Within rVV10, SiBr3 [#148] is found to have a cell volume per atom of 33 Å^3/atom. Experiment gives SiBr3 (C2/m) a volume of 33.76 Å³/atom (173 K, diffraction). B2AsSb [#160] (-3% uniaxial strain parallel to [1-100]) was studied in r²SCAN, where its strain-induced change in total energy equals 11.80 meV atom⁻¹ and its σ (uniaxial, tension positive) equals -7.938 GPa. Ba4O3 [P-43m] was studied in r²SCAN, where its ΔHf equals -2.3 eV atom⁻¹. Within HSE06, Sn2Cd2SSe3 [#25] (at the lattice parameters of Pb2Sn2SSe3) is found to have a calculated minimum direct band gap of 1.047 eV. Within r²SCAN, ordered CdSe0.5Te0.5 [#156] is found to have a lowest optical-branch frequency at the BZ center (negative for an imaginary mode) of 30.46 cm-1. CdMgSi2Sb4 [#82] was studied in PBEsol (remark: doubtful), where its total (electronic + ionic) dielectric constant equals 17. Within HISS, VTaSi2As2 [#99] is found to have a calculated E_gap of 0.0 eV. Within PBEsol, Zn3BeS4 [#121] is found to have a polycrystalline P-wave velocity of 5.953 km/s, a vt (polycrystal) of 3.227 km/s and a Debye temperature ΘD from the average sound velocity of 410.8 K. Cd4SSe3 [Pmn21] was studied in PBEsol (remark: without LO-TO splitting), where its highest-frequency Γ mode without LO–TO splitting equals 267 cm-1. Within rev-vdW-DF2, Sn4CGe3 [#115] is found to have a lowest optical-branch frequency at the BZ center (negative for an imaginary mode) of 38.33 cm-1. NaK2IBr2 [#71] was studied in HSE06, where its mass per unit volume equals 2.979 g/cc, its ⟨dNN⟩ equals 3.234 angstrom, its unit-cell edge length a equals 4.666 angstrom, its b-axis lattice constant equals 6.583 angstrom, its unit-cell edge length c equals 14.08 angstrom and its mean bond length at the I site for 6-fold coordination equals 3.398 angstrom. Within HSE06, PtCuRu2O8 [#71] is found to have a cell volume per atom of 10 Å^3/atom.